Compound & Space group & System & Method & Remark & Result & measured \\
\hline
corundum-type V$_{2}$O$_{3}$ & - & uniaxial [0001] strain of +1.6% & DFT-r2SCAN & - & strain averaged over the two transverse directions -0.562 % & - \\
Au$_{2}$Al$_{3}$ & P-3m1, no. 164 & - & r²SCAN+D3(BJ) & - & formation energy -0.3 eV per atom & - \\
ordered AlP$_{0.75}$As$_{0.25}$ & R3m, no. 160 & -1.5% biaxial (0001) strain at constant perpendicular cell length & GFN1-xTB (tight binding) & - & E$_{strain}$ 5.357 meV per atom; half-trace of the in-plane stress tensor (compression negative) -2.767 GPa & - \\
NaHg2GaTe4 & I-42m & - & DFT-PBEsol & - & softest optical mode frequency at q = 0 (negative if unstable) 14.89 cm^-1 & - \\
Cu$_{3}$Al & Immm, no. 71 & at the lattice parameters of Au$_{3}$Al & DFT-PBEsol & - & ⟨d$_{NN}$⟩ 2.765 Å; mean bond length between the Cu site and its 12 nearest neighbours 2.871 Å & - \\
AuRhIn$_{2}$ & P4/mmm, no. 123 & at the lattice parameters of IrRhIn$_{2}$ & DFT-r2SCAN & - & calculated E$_{g}$ 0.0 eV & - \\
BeZn$_{3}$S$_{2}$Se$_{2}$ & Cmm2, no. 35 & under biaxial strain of -1% in the (001) plane & DD-PBE0 & - & calculated lowest direct band-gap energy E$_{dir}$ 3.386 eV & - \\
Ti$_{4}$Bi$_{2}$Sb$_{5}$As & Amm2, no. 38 & under biaxial strain of -2.4% in the (010) plane & DFT-r2SCAN & - & cell parameter a 5.701 Å; b 9.636 Å; length of lattice vector c 9.200 Å; calculated density 8.498 g cm⁻³; ⟨d$_{NN}$⟩ 2.841 Å; minimum distance from Bi to its nearest neighbors 2.788 Å & - \\
YAgO$_{2}$ & P2/m, no. 10 & - & DFT-r2SCAN & - & formation energy -2.4 eV per atom & - \\
Na$_{2}$SrPbBr$_{6}$ & R3, no. 146 & - & DFT-PBEsol & - & shear modulus (VRH average) 6.34 GPa; Young's modulus E in the Hill approximation 17.14 GPa; single-crystal elastic constant C11 27.49 GPa; single-crystal elastic constant C12 16.31 GPa; single-crystal elastic constant C13 15.59 GPa & - \\
Pd$_{2}$NiRu$_{5}$ & I4/mmm, no. 139 & - & optB86b-vdW & - & density of states N(E) averaged over approximately E$_{F}$ ± 0.2 eV 1.425 states/eV per atom & - \\
hexagonal FeGe & P6/mmm, no. 191 & - & r²SCAN+rVV10 & - & V/N 15 Å3/atom & FeGe (P213): volume 12.89 Å³/atom (diffraction) \\
Ti3Al5 & Cmmm & - & DFT-r2SCAN & - & density of states N(E) averaged over approximately E$_{F}$ ± 0.2 eV 0.634 states/eV per atom & - \\
LaSn2Sb & P4/mmm & - & DFT-HSE06 & - & density of states N(E) averaged over approximately E$_{F}$ ± 0.4 eV 0.477 states/eV per atom & - \\
CrNi$_{3}$Zn$_{2}$ & P4/mmm, no. 123 & - & DFT-HSE06 & - & single-crystal elastic constant C33 245.5 GPa; single-crystal elastic constant C44 114.6 GPa; isotropic Poisson ratio (VRH) 0.314; longitudinal wave velocity of the polycrystalline aggregate 5.747 km/s; transverse wave speed c$_{T}$ in a polycrystalline solid 2.995 km/s; elastic Debye temperature θ$_{D}$ 443.7 K & - \\
PdCo8 & I4/mmm & - & DFT-PBEsol & without LO-TO splitting & maximum zone-center phonon frequency (no LO-TO splitting) 290 cm^-1 & - \\